With PBEsol, we obtain for Ag2ZnSnS2Te2 in Fmm2 an atomic volume of 26 A^3/atom. Calculations on Ag2VPO6 in C2/m with HSE06 yield a unit-cell edge length a of 12.61 Å, a unit-cell parameter b of 6.258 Å, a length of lattice vector c of 6.395 Å, a ρ of 5.184 g/cc, an avg. NN distance rNN of 1.704 Å and a lattice parameter β (conventional cell) of 88.81 degrees. When it is measured, a = 12.431, b = 6.298, c = 6.3 Å (single crystal, single-crystal X-ray diffraction, on the paper's own axes). Calculations on RbTlHg2Sb2 in P-3m1 (using the CsTlHg2Sb2 cell parameters) with MACE-MPA-0+D3(BJ) (machine-learned potential) yield a bulk modulus of 22 GPa. With PBEsol+SOC, we obtain for NbCo3Ge2 in P4/mmm a magnetic moment of 0.2 Bohr magnetons per atom. With SevenNet-0+D3(BJ) (machine-learned potential), we obtain for orthorhombic silicon disulfide in Ibam (-1.5% (010) biaxial strain) an energy relative to the unstrained structure of 1.597 meV per atom and a half-trace of the in-plane stress tensor (compression negative) of -0.733 GPa. With HSE06, we obtain for In4HgTe3 in Pmmm a theoretical VBM–CBM gap of 0.0 eV. With HSE06, we obtain for Sn2MnTe4 in C2/m (spins 120° spiral) a largest single-site spin moment (m_max) of 4.200 Bohr magnetons. Calculations on SnHg2Zn3Te6 in C2 with PBEsol yield a formation energy of -0.2 eV/atom. With AM05, we obtain for YCdAl4 in F-43m a density of states within about 0.2 eV of the Fermi energy of 0.716 states/eV per atom. Calculations on Ba3Nb2TiO9 in P-3m1 with PBEsol yield a formation energy of -3.1 eV/atom. Calculations on ZrFePd2 in I4/mmm with r2SCAN yield a magnetic moment of 0.7 Bohr magnetons per atom. Calculations on Ru6PtPd in Fm-3m with r2SCAN yield an atomic volume of 14 A^3/atom. Calculations on V8CrTa in C2/m with r2SCAN yield a density of states within about 0.2 eV of the Fermi energy of 1.425 states/eV per atom. Calculations on SrPb5Se6 in C2/m with HSE12 yield a theoretical direct gap Eg,dir of 1.587 eV. With MACE-MPA-0 (machine-learned potential), we obtain for Ti3Ru2Fe in P4/mmm a lowest q = 0 optical phonon frequency ν_opt (minus sign if imaginary) of 100.6 cm^-1. Calculations on ordered ZnS0.125Se0.875 in P3m1 with HSE06 yield a theoretical direct gap Eg,dir of 2.427 eV and a direction-averaged hole mass mh (harmonic mean) of 0.385 mₑ. With PBEsol, we obtain for BaSc2SnO6 in P4/mmm a density of states within about 0.2 eV of the Fermi energy of 0.755 states/eV per atom. With M06-SX, we obtain for Ta7Ir in Pm-3 a density of states within about 0.2 eV of the Fermi energy of 0.428 states/eV per atom. With HSE06, we obtain for CaFeSb2O6 in R3 (remark: doubtful: the cell isn't fully relaxed) a formation energy of -1.7 eV/atom. Calculations on Cd5HgS3TeSe2 in Cm (-0.8% biaxial strain in the (001) plane) with SevenNet-0 (machine-learned potential) yield an atomic volume of 29 A^3/atom. Calculations on MgZrBi in P4/nmm with PBEsol yield a lowest q = 0 optical phonon frequency ν_opt (minus sign if imaginary) of 64.95 cm^-1. Calculations on MoRh3Al2 in P4/mmm with HSE06 yield a theoretical VBM–CBM gap of 0.0 eV. With r2SCAN, we obtain for Ta5Nb4 in Fmmm (uniaxial strain ε = -1.5% along [010]) a unit-cell edge length a of 4.693 Å, a unit-cell parameter b of 9.767 Å, a length of lattice vector c of 14.11 Å, a ρ of 13.11 g/cc, an avg. NN distance rNN of 2.841 Å and a min. Ta–1NN distance of 2.841 Å. With HSE12s, we obtain for tin in R-3m a density of states within about 0.2 eV of the Fermi energy of 0.512 states/eV per atom and a mean Fermi speed of 13.40 10⁵ m/s. With HSE06+D3(BJ), we obtain for SnPt3S4Se4 in P3m1 a theoretical VBM–CBM gap of 0.4 eV. With PET-OMat-S (machine-learned potential), we obtain for CoAu4Ni2Cu in P4mm an atomic volume of 14 A^3/atom. Calculations on CdTeMoO6 in P2_12_12 with r2SCANh yield a theoretical VBM–CBM gap of 4.2 eV. In experiments on CdTeMoO6 (tetragonal, P-421m), the band gap is 3.59 eV. With PBEsol+SOC, we obtain for PuSi3 in P4/mmm a density of states within about 0.4 eV of the Fermi energy of 0.909 states/eV per atom, a largest single-site spin moment (m_max) of 3.778 Bohr magnetons and a largest absolute orbital contribution to an atom's magnetic moment of 1.401 Bohr magnetons. With PBEsol, we obtain for CaGeTe2 in P4/mmm a bulk modulus of 47 GPa. With PBEsol, we obtain for LaCoZn3 in Pm-3m an atomic volume of 19 A^3/atom. Calculations on Nb15Co in Cmmm (uniaxial strain ε = -1.6% along [010]) with r2SCAN yield a density of states within about 0.4 eV of the Fermi energy of 1.151 states/eV per atom, an energy relative to the unstrained structure of 0.756 meV per atom and a σ_uniaxial (tensile > 0) of -0.709 GPa. With PET-OMat-S (machine-learned potential), we obtain for Ru6Zn5Sn in Cmmm an atomic volume of 14 A^3/atom.